First-principles data

SevenNet-0 (machine-learned potential) run on tetragonal Fe2O6SrZr [P4/mmm, no. 123] finished: lowest optical phonon at the zone centre (negative if imaginary) = -268.2 cm⁻¹
PBE+rVV10L run on HfWSi4 [Amm2], on the lattice of TiWSi4 finished: density of states within about 0.2 eV of the Fermi level = 0.423 states/eV per atom
MACE-MPA-0 (machine-learned potential) run on CsCl-type iron monoaluminide, -1% biaxial strain in the (110) plane finished: volume = 11.5 Å³/atom; vs experiment: unstrained FeAl (Pm-3m): volume = 12.32 Å³/atom (diffraction)
GGA-PBE run on delta2-molybdenum mononitride finished: density of states within about 0.2 eV of the Fermi level = 0.467 states/eV per atom, mean Fermi velocity = 6.952 10⁵ m/s
MACE-MPA-0 (machine-learned potential) run on tetragonal LaNaO6Sn2 [I-42m, no. 121], +1% biaxial strain in the (110) plane finished: energy relative to the unstrained cell = 2.343 meV/atom, mean in-plane stress, positive in tension = 2.776 GPa
GGA-PBEsol run on zinc-blende ZnS [F-43m], +2.4% biaxial strain in the (001) plane, other dimensions held finished: mean electron mass = 0.16 m_e; vs experiment: unstrained ZnS (zincblende, F-43m): electron mass = 0.3 m_e (298 K)
HSE06@PBE run on orthorhombic bromine trifluoride [Cmc2_1, no. 36], +0.5% biaxial strain in the (001) plane finished: theoretical smallest direct gap = 4.030 eV
HSE06 hybrid DFT run on Ga2AlAs3 [P3m1] finished: theoretical smallest direct gap = 1.682 eV
PET-OMat-S (machine-learned potential) run on rhombohedral AlBi2O6Ti [R-3, no. 148], +2.4% biaxial strain in the (0001) plane finished: energy relative to the unstrained cell = 12.92 meV/atom, mean in-plane stress, positive in tension = 7.117 GPa
DFT-LDA run on Ge5Si3 [P3m1], -2.4% uniaxial strain along [11-20] (remark: without LO-TO splitting) finished: top optical phonon = 492 cm-1
r2SCAN meta-GGA run on cubic Co3NTl [Pm-3m, no. 221], spins ferromagnetic finished: net moment = 0.69 μB/atom
GGA-PBEsol run on α-quartz SiO2 [P3221], -2% biaxial strain in the (0001) plane finished: volume = 12.4 Å³/atom; vs experiment: unstrained SiO2 (P3221): volume = 12.56 Å³/atom (diffraction)
GGA-PBEsol run on tetragonal HfO6Pb2Ti [P4/mmm, no. 123], at 20 GPa finished: change in volume = -8.624 %
GGA-PBE run on BN [F-43m] finished: mean electron mass = 0.39 m_e
r2SCAN+D3(BJ) run on tetragonal Al4La [I4/mmm, no. 139] finished: density of states within about 0.2 eV of the Fermi level = 0.481 states/eV per atom
PBE0@PBE run on monoclinic BiGaS3 [P2_1/m, no. 11], on the lattice of BiInS3 finished: theoretical smallest direct gap = 2.438 eV
AM05 run on B1 silver(I) fluoride, +0.5% biaxial strain in the (110) plane finished: volume = 14.8 Å³/atom; vs experiment: unstrained AgF (Fm-3m): volume = 14.89 Å³/atom (diffraction)
GW (G0W0 from PBEsol) run on tetragonal ordered Ca0.5Sr0.5O2 [I422, no. 97], +3% uniaxial strain along [001] finished: theoretical smallest direct gap = 5.092 eV
PBE+D3(BJ) run on trigonal MoS3SeW [P3m1, no. 156], -0.75% biaxial strain in the (0001) plane finished: energy relative to the unstrained cell = 1.973 meV/atom, mean in-plane stress, positive in tension = -2.147 GPa
GGA-PBE run on θ-CuGa2, -2.25% biaxial strain in the (001) plane finished: density of states within about 0.2 eV of the Fermi level = 0.272 states/eV per atom, mean Fermi velocity = 10.83 10⁵ m/s, mean in-plane stress, positive in tension = -3.195 GPa
GGA-PBE run on monoclinic Hf3Si5Ti2Zr2 [C2, no. 5] finished: theoretical band gap = 0.00 eV
GGA-PBEsol run on tetragonal Mg2O6SnZr [P4/mmm, no. 123] finished: theoretical band gap = 0.98 eV
GGA-PBEsol run on rhombohedral GeMgO6SnZn [R3, no. 146] finished: hole mass (harmonic mean over directions) = 2.341 m_e
r2SCAN meta-GGA run on cubic CaO6SrTi2 [Fm-3m, no. 225] finished: theoretical smallest direct gap = 2.338 eV
B3LYP run on Hf4Se7Te [Pm], +3% biaxial strain in the (001) plane finished: theoretical smallest direct gap = 1.241 eV
DFT-LDA run on alpha-SnO [P4/nmm], -1.6% biaxial strain in the (100) plane finished: volume = 16.4 Å³/atom; vs experiment: unstrained SnO (P4/nmm): volume = 17.46 Å³/atom (diffraction)
GGA-PBE run on Y2CaSe4 [Fd-3m] finished: energy of formation = -1.90 eV/atom
GGA-PBE run on Pb2WMoO8 [I-4], -1.5% biaxial strain in the (100) plane (remark: doubtful) finished: hole mass (harmonic mean over directions) = 1.484 m_e
GGA-PBE run on hexagonal AgAu [P-6m2, no. 187] finished: density of states within about 0.2 eV of the Fermi level = 0.292 states/eV per atom, mean Fermi velocity = 12.81 10⁵ m/s, energy relative to the R-3m structure = -14.62 meV/atom
GGA-PBEsol run on TaWMo2P4 [Amm2] finished: volume = 14.5 Å³/atom
GGA-PBE run on PtS2Se2Zr, nanosheet, +3% uniaxial strain in its plane, at right angles to a shortest lattice vector, other dimensions held finished: mean electron mass = 0.44 m_e
DFT-LDA run on hexagonal boron phosphide [P-6m2, no. 187], +2% biaxial strain in the (0001) plane finished: lowest optical phonon at the zone centre (negative if imaginary) = 41.28 cm⁻¹